Crystal & Symmetry & Case & experimental value & Method & Remark & Result \\
\hline
LaPdGaSi & R3m & - & - & r2SCAN meta-GGA & - & D_calc 6.866 g/cc; average nearest-neighbor distance ⟨dNN⟩ 2.674 Å; unit-cell edge length a 4.212 Å; cell length c 16.20 Å; mean bond length between the Si site and its 6 nearest neighbours 2.645 Å \\
CsScO2 & P6_3/mmc & - & - & DFT-LDA & - & computed energy band gap 2.30 eV \\
HfMnPdRh & F-43m & - & - & SCAN & doubtful: it includes the strain energy of another functional's geometry & ΔEf -0.74 eV per atom \\
Ti4S3O3 & C2 & - & - & DFT-LDA & doubtful: it includes the strain energy of another functional's geometry & ΔEf -2.30 eV per atom \\
Ba2SeH2 & P-3m1 & - & - & optB88-vdW & - & ΔEf -1.37 eV per atom \\
NiGa2Se4 & P-42m & - & - & PBEsol+SOC & - & density of states N(E) averaged over approximately EF ± 0.2 eV 0.644 states/eV per atom; maximum site-projected spin moment 0.875 μ_B; largest orbital moment magnitude on any atom 0.093 μ_B \\
InAl3BP5 & R3m & lattice fixed to that of InAl3BAs5 & - & HSE12 & - & computed energy band gap 1.18 eV \\
KAgSnF6 & P312 & - & - & HSE06 hybrid DFT & - & computed Eg^dir 4.517 eV \\
CdZn3Se3Te & P3m1 & ε_[11-20] = +1.5%, uniaxial & - & SevenNet-0 (machine-learned potential) & - & lowest ω_opt(Γ) (< 0 if imaginary) 28.88 1/cm \\
Mo3Cr5 & P4/mmm & - & - & mBEEF & doubtful & density of states N(E) averaged over approximately EF ± 0.2 eV 0.600 states/eV per atom \\
WAlO4 & Cmmm & +2.4% isotropic strain within the (010) plane & unstrained WAlO4 (C2/m): volume 9.78 Å³/atom (diffraction) & mBEEF & - & average volume per atom 10.2 Å³ per atom \\
CdNiC2O6 & R-3 & +2% isotropic strain within the (0001) plane & - & DFT (PBEsol) & without LO-TO splitting & highest-frequency Γ mode without LO–TO splitting 1385 1/cm \\
TaAlRu3 & Cmcm & - & - & DFT (PBEsol) & - & average volume per atom 14.3 Å³ per atom \\
PdPtNi2GeSi & P4mm & -2.4% [110] uniaxial strain, lateral dimensions fixed & - & r2SCAN meta-GGA & - & average nearest-neighbor distance ⟨dNN⟩ 2.334 Å; minimum distance from Pt to its nearest neighbors 2.457 Å; maximum distance from Pt to its first-shell neighbors 3.033 Å \\
ZrCo2P2 & P-3m1 & ε_[11-20] = +2%, uniaxial & - & r2SCAN meta-GGA & - & unit-cell edge length a 3.645 Å; cell length c 6.013 Å; D_calc 6.422 g/cc; average nearest-neighbor distance ⟨dNN⟩ 2.273 Å; minimum distance from Co to its nearest neighbors 2.174 Å; maximum distance from Co to its first-shell neighbors 2.189 Å \\
Tl & P63/mmc & - & - & r2SCAN meta-GGA & - & density of states N(E) averaged over approximately EF ± 0.2 eV 0.412 states/eV per atom; average Fermi velocity 11.34 10⁵ m/s \\
Sr2AgCuS4 & C2/m & - & - & r2SCAN meta-GGA & - & computed Eg^dir 0.703 eV \\
CoCuAl2 & Pmc2_1 & - & - & PET-OMat-S (machine-learned potential) & - & bulk modulus 132 GPa \\
V2S3 & R-3c & - & - & HISS & - & density of states N(E) averaged over approximately EF ± 0.2 eV 0.185 states/eV per atom \\
Pd5IrAg2 & P2/m & - & - & DFT (PBEsol) & - & density of states N(E) averaged over approximately EF ± 0.2 eV 1.236 states/eV per atom; Voigt–Reuss–Hill shear modulus 68.19 GPa; polycrystalline Young's modulus (Hill) 183.4 GPa; Poisson's ratio from the Hill-averaged bulk and shear moduli 0.344; polycrystalline P-wave velocity 4.685 km/s; transverse acoustic velocity vT in polycrystalline form 2.282 km/s \\
Y3TiB8 & P6/mmm & - & - & MS-B86bl & - & density of states N(E) averaged over approximately EF ± 0.4 eV 0.303 states/eV per atom \\
NaGaGeSe3S & P1 & - & - & r2SCAN meta-GGA & - & average volume per atom 27.0 Å³ per atom \\
IrPdSi & F-43m & - & - & r2SCAN meta-GGA & - & ΔEf -0.64 eV per atom \\
NaRuF6 & R-3 & - & - & DFT (PBEsol) & doubtful: it relaxed to a cell whose proportions differ from the given one's by over 8% & C33 15.04 GPa; C44 9.32 GPa; maximum site-projected spin moment 1.722 μ_B; Poisson's ratio from the Hill-averaged bulk and shear moduli 0.044; polycrystalline P-wave velocity 2.019 km/s; transverse acoustic velocity vT in polycrystalline form 1.394 km/s \\
LaAuSn & P6_3mc & - & - & PET-MAD-S 1.6 (machine-learned potential) & - & average volume per atom 26.6 Å³ per atom \\
KS8 & I-4m2 & - & - & r2SCAN meta-GGA & - & average volume per atom 29.6 Å³ per atom \\
AlSnTe3 & P-31m & - & - & rVV10 & - & average volume per atom 33.3 Å³ per atom \\
Nb3Si2 & P4/mbm & - & - & r2SCAN+D3(BJ) & - & average volume per atom 15.6 Å³ per atom \\
Mo4CuGa & I422 & - & - & DFT (PBEsol) & - & average volume per atom 14.6 Å³ per atom \\
NiYScSiO6 & R3 & - & - & r2SCAN meta-GGA & - & hole conductivity effective mass (directional harmonic mean) 3.774 mₑ; highest Gamma-point phonon wavenumber of the calculated cell 767.4 1/cm; maximum site-projected spin moment 1.673 μ_B; mixing energy relative to NiY2SiO6 and NiSc2SiO6 in the R-3 structure 8.148 meV per atom \\
As4Se3 & R-3m & at 6 GPa & - & r2SCAN+D3(BJ) & without LO-TO splitting & highest-frequency Γ mode without LO–TO splitting 279 1/cm \\
ZnSc2InN & P4/mmm & - & - & HSE06 hybrid DFT & without LO-TO splitting & highest-frequency Γ mode without LO–TO splitting 366 1/cm \\